{"formula": "SnSTe", "sg": "Pm", "xc": "PET-OMAD-S (machine-learned potential)", "remark": "doubtful: it includes the strain energy of another functional's geometry", "formation energy [eV per atom]": -0.2}
{"formula": "SeTe3", "sg": "Im-3m", "xc": "DFT-PBEsol", "density [g/cm³]": 6.652, "mean distance to the nearest neighbour [Å]": 3.066, "mean distance from Te to its 6 nearest neighbours [Å]": 3.066, "mean distance from Se to its 6 nearest neighbours [Å]": 3.066}
{"formula": "hafnium carbide", "sg": "I4/mmm", "case": "B at the C position, -0.8% (001) epitaxial strain, dopant fraction 1/16", "xc": "DFT-PBE", "lattice constant a [Å]": 3.260, "lattice constant c [Å]": 4.677, "mean distance from the doped site to its 6 nearest neighbours [Å]": 2.349, "change in volume per atom [%]": 0.306}
{"formula": "LiBaBi", "sg": "P-62m", "case": "(10-10) surface, 7.3 Å film", "xc": "DFT (LDA)", "remark": "doubtful: it includes the strain energy of another functional's geometry", "surface energy [J/m²]": 0.7}
{"formula": "wurtzite GaP", "sg": "P63mc", "xc": "DFT (LDA)", "volume [Å³ per atom]": 20, "measured": "GaP (F-43m): volume 20.24 Å³/atom (diffraction)"}
{"formula": "SrCaBr3Cl", "sg": "R3m", "xc": "rev-vdW-DF2", "remark": "doubtful: the cell and its end members may not have kept one structure", "energy of mixing from SrCaCl4 and SrCaBr4 in the R-3m structure [meV/atom]": 14.33}
{"formula": "vanadium boride (V3B2)", "sg": "P4/mbm", "case": "(100) surface, film thickness 8.5 Å", "xc": "DFT (LDA)", "density of states within about 0.2 eV of the Fermi level [states/eV per atom]": 0.706}
{"formula": "CdPbSSe", "sg": "R3m", "case": "(11-20) surface, film thickness 8.0 Å", "xc": "HSE06@PBE", "computed smallest direct gap [eV]": 2.606}
{"formula": "NiAl2", "sg": "Immm", "case": "(001) surface, 16.0 Å film", "xc": "DFT (LDA)", "remark": "doubtful: it includes the strain energy of another functional's geometry", "surface energy [J/m²]": 2.0}
{"formula": "GeO8Si3", "sg": "C2/m", "xc": "PBE+D3(BJ)", "computed widest gap near the Fermi level [eV]": 4.011, "computed gap between filled and empty levels [eV]": 4.011}
{"formula": "AsCdPSn", "sg": "I2_12_12_1", "xc": "DFT-PBE", "density [g/cm³]": 5.044, "mean distance to the nearest neighbour [Å]": 2.597, "lattice constant a [Å]": 6.054, "lattice constant b [Å]": 6.121, "lattice constant c [Å]": 11.97, "mean distance from As to its 4 nearest neighbours [Å]": 2.661}
{"formula": "GeN4Si2", "sg": "P2_1/m", "case": "(010) surface, film thickness 5.9 Å", "xc": "HSE06@PBE", "computed smallest direct gap [eV]": 2.985}